Simulation summary

compound  symmetry  case  theory  remark  result  expt.
KLaCs2I6  R3, no. 146  using the KLaTl2I6 cell parameters  r2SCANh  -  calculated Eg (direct) 4.724 eV  -
In2Ga2NSb3  P3m1, no. 156  using the In2Al2NSb3 cell parameters  LAK  -  electronic density of states near the Fermi level (within about 0.2 eV) 0.133 states/eV per atom  -
w-BAs  -  -  PET-OMAD-S (machine-learned potential)  -  bulk modulus 140 GPa  BAs (zinc blende, F-43m): bulk modulus = 148 GPa
Pt5ZnSe  P4/mmm, no. 123  -  r2SCAN+rVV10  -  heat of formation -0.19 eV per atom  -
La3In2  Immm, no. 71  biaxial ε∥ = -2.4%, (010) plane  r²SCAN  -  maximum first-shell bond length around indium 3.472 Å; strain along the (010) plane normal 1.794 %  -
CaLaAuGa  F-43m  -  PBEsol  -  electronic density of states near the Fermi level (within about 0.2 eV) 0.653 states/eV per atom; average Fermi velocity 4.627 10⁵ m/s  -
TaMoPt4  Pmmm, no. 47  -  vdW-DF3-opt1  -  electronic density of states near the Fermi level (within about 0.2 eV) 0.588 states/eV per atom  -
MgPbCdCuTe4  P2/m  -  PBEsol  -  bulk modulus 43 GPa  -
CaAg2Cu4  I4/mmm, no. 139  -  PET-OMAD-S (machine-learned potential)  -  wavenumber of the lowest-lying optical phonon at the Brillouin zone centre (negative if imaginary) 29.82 cm^-1  -
Ga2NP  P3m1, no. 156  -  HISS  -  calculated Eg (direct) 0.156 eV  -
Heusler TiCo2Si  -  -  AM05  without LO-TO splitting  maximum zone-center phonon frequency (no LO-TO splitting) 334 cm^-1  -
Sc3InN4  I4/mmm  -2% uniaxial strain along [001]  PET-OMAD-S (machine-learned potential)  -  volume per atom 11.4 Å³ per atom  -
Zr3GeO8  I-42m, no. 121  biaxial ε∥ = +2%, (110) plane  HSE12s  -  calculated Eg (direct) 6.188 eV  -
TaNbNi2  P4/mmm, no. 123  -  LDA  -  heat of formation -0.17 eV per atom  -
δ′-Ti2N  I41/amd  -1% biaxial strain in the (100) plane  PBEsol  -  volume per atom 12.1 Å³ per atom  unstrained Ti2N (I41/amd): volume = 12.58 Å³/atom (diffraction)
Hg3Cd3SeTe5  P3m1, no. 156  -  LDA  -  volume per atom 32.5 Å³ per atom  -